DFT results

Co4PtNi3 (C2/m) | PBEsol+DMFT | highest long-lived on-site d-electron moment in the paramagnetic (PM) phase: 1.037 μ_B | largest instantaneous d-shell moment m_inst: 1.696 μ_B | effective mass enhancement: 2.362
Ga4NAs2P (R3m), at 7.5 GPa | r²SCAN | electronic density of states near the Fermi level (within about 0.2 eV): 0.050 states/eV per atom
Y3ScBi4O12 (Pm) | r2SCANh | calculated VBM–CBM gap: 3.4 eV
PdTeI2 (P21/m) | r2SCAN+D3(BJ) (remark: doubtful: this method may have relaxed the cell to another structure than the given one) | cell parameter a: 7.005 Å | unit-cell edge length b: 4.027 Å | lattice parameter c: 9.344 Å | mass density: 6.580 g/cm3 | average distance from each atom to its closest neighbor: 2.787 Å | interaxial angle β in the conventional cell: 110.9 deg
LiSr2RuO6 (I4/m) | HSE | electronic density of states near the Fermi level (within about 0.2 eV): 0.240 states/eV per atom | spin polarization P close to the Fermi level: 100 % | largest local spin magnetic moment μ_spin: 0.639 μ_B
Ti3Sb (Cmcm) | r2SCAN+rVV10 | volume per atom: 17 A^3/atom [observed: Ti3Sb (Pm-3n): volume 17.76 Å³/atom (diffraction)]
full-Heusler MnCo2Si | PET-OMat-S (machine-learned potential) | volume per atom: 11 A^3/atom [observed: volume 11.09 Å³/atom (diffraction)]
ZrHf2S (Cmcm) | HSE | E_f: -0.8 eV per atom
PtC2O4 (P21/c) | r2SCANh | photon energy at which the absorption coefficient reaches 10 μm⁻¹: 2.644 eV | optical reflectivity at a wavelength of 589 nm: 14.54 % | index of refraction at 589 nm: 2.233 | optical extinction coefficient at a wavelength of 589 nm: 0.000 | index of refraction at 193 nm: 1.970 | optical extinction coefficient at a wavelength of 193 nm: 0.368
Mo2RuCo (P4/mmm) | r²SCAN | elastic Debye temperature θD: 469.4 K
Mo3Co2Cu3 (R32) | MACE-MPA-0 (machine-learned potential) | G_VRH: 66.27 GPa | Young's modulus (Voigt–Reuss–Hill average): 180.8 GPa | C11: 292.0 GPa | C12: 179.6 GPa | C13: 188.2 GPa | C33: 304.4 GPa
TiCoAgAl (I-4m2) | GGA-PBEsol (remark: without LO-TO splitting) | highest Γ-point phonon frequency: 358 cm^-1
tetragonal Nb5Ge3, at 15 GPa | r²SCAN | cell parameter a: 6.545 Å | lattice parameter c: 11.73 Å | mass density: 9.019 g/cm3 | average distance from each atom to its closest neighbor: 2.574 Å | minimum first-shell distance around Ge: 2.482 Å | longest Ge bond length in the first coordination shell: 2.933 Å [observed: Nb5Ge3 (W5Si3 type, I4/mcm) at ambient pressure: a = 10.14, c = 5.15 Å (phase composition given as NbGe0.54), density 8.55 g/cm³ (X-ray density)]
Mg4Zn4S7Se (P3m1) | HSE | calculated VBM–CBM gap: 3.1 eV
TiHfCr (Imma) | GGA-PBEsol | E_f: 0.1 eV per atom
C2H6Cu (P21/c) | PET-OMat-S (machine-learned potential) (remark: doubtful: it includes the strain energy of another functional's geometry) | E_f: 0.1 eV per atom
Nb2GaC MAX phase | AM05 (remark: doubtful: it includes the strain energy of another functional's geometry) | E_f: -0.6 eV per atom
K7Ag5Sb4O16 (P2) | r²SCAN | conduction-band effective mass: 0.47 m₀
Fe6CoPt2Rh (P4mm) | SevenNet-0 (machine-learned potential) | volume per atom: 13 A^3/atom
Chevrel-phase UMo6S8 | GGA-PBEsol | volume per atom: 17 A^3/atom
IrBO3 (R-3c) | r²SCAN | E_f: -1.6 eV per atom
LaNbCo4 (F-43m) | TM | volume per atom: 14 A^3/atom
Cs2BaCd2S4 (C2/m) | r²SCAN (remark: doubtful) | mh* (harmonic average over directions): 1.672 m₀
Ge3SSe3Te2 (P3m1) | PET-OMAD-S (machine-learned potential) (remark: doubtful: it includes the strain energy of another functional's geometry) | E_f: -0.1 eV per atom
ZnAl2O4 spinel (Fd-3m) | PBEsol+D3(BJ) | calculated VBM–CBM gap: 4.0 eV
LiVPt2 (P4/mmm) | HSE | electronic density of states near the Fermi level (within about 0.2 eV): 0.448 states/eV per atom | mean carrier speed at the Fermi energy: 7.273 10⁵ m/s
Ti4MoRh3 (P4/mmm) | WC | electronic density of states near the Fermi level (within about 0.2 eV): 0.853 states/eV per atom
Y4PdAu2Zn (R-3m) | r²SCAN | electronic density of states near the Fermi level (within about 0.2 eV): 0.532 states/eV per atom
Cs2NaP (P63/mmc), lattice parameters set to Rb2NaP values | r²SCAN | C33: 41.39 GPa | C44: 14.93 GPa | Poisson's ratio (Voigt–Reuss–Hill average): 0.302 | polycrystalline longitudinal sound velocity: 3.266 km s⁻¹ | polycrystalline transverse sound velocity: 1.740 km s⁻¹ | elastic Debye temperature θD: 178.8 K
C32H22Br2O2 (P-1) | HSE06+D3(BJ) | calculated minimum direct band gap: 3.794 eV
Co3Pt4Cu5 (P3m1), lattice parameters set to Co3Ag4Cu5 values | GGA-PBEsol | polycrystalline transverse sound velocity: 2.279 km s⁻¹ | elastic Debye temperature θD: 323.3 K
PdCo2Pt5Ni2 (P2/m), +1% uniaxial strain parallel to [100] | GGA-PBEsol | volume per atom: 13 A^3/atom